Calculated properties

Compound; Symmetry; Case; Functional; Remark; Result; expt.
B2 TiAu; Pm-3m; at 5 GPa; AM05; -; volume 16.1 Å³/atom; TiAu (Pm-3m) at ambient pressure: volume = 17.23 Å³/atom (diffraction)
RuIr8; I4/mmm; +1.5% uniaxial strain along [100]; r2SCAN meta-GGA; -; theoretical band gap 0.00 eV; -
cubic BiLi3O4; #217; -; evGW0@r2SCAN; -; theoretical band gap 3.63 eV; -
Ca4RhIn3; Pmm2; -; r2SCAN meta-GGA; -; enthalpy of formation -0.50 eV/atom; -
cubic V2U; #227; -; HISS; -; theoretical band gap 0.00 eV; -
orthorhombic Pt2Ni3Co3; #47; -; EAM (force field); -; volume 11.7 Å³/atom; -
AuGaP2Se6; P-31c; -; r2SCAN+rVV10; -; theoretical minimum vertical band gap 0.506 eV; -
NaLiZnTe2; P3m1; -; HSE06 hybrid DFT; -; theoretical band gap 1.77 eV; -
chalcopyrite CdGeAs2; -; -; HSE06 hybrid DFT; -; theoretical band gap 0.49 eV; band gap = 0.57 eV
orthorhombic Mn2B2Ga; #65; -; PET-OMat-S (machine-learned potential); without LO-TO splitting; highest phonon wavenumber at q = 0 (without LO–TO splitting) 893 1/cm; -
orthorhombic Bi2Ba2O5; #46; -3% biaxial strain in the (001) plane; HSE06 hybrid DFT; doubtful: two programs disagree under PBEsol; distance from bismuth to the furthest atom in its first coordination sphere 2.660 Å; -
hexagonal ZnNi6Hf; #187; -; rev-vdW-DF2; -; magnetic moment per atom 0.05 μB/atom; -
monoclinic C6H4BrNO; #4; -; rVV10; -; B_0 11 GPa; -
rhombohedral CrPbZnMgO6; #146; -; DFT (PBEsol); doubtful; average electron effective mass 2.04 m0; -
CsLiCdSe2; Cm; -; PET-MAD-S 1.6 (machine-learned potential); -; B_0 22 GPa; -
monoclinic SnBaSb2O8; #12; -; GW (G0W0 from r2SCAN); -; theoretical minimum vertical band gap 4.250 eV; -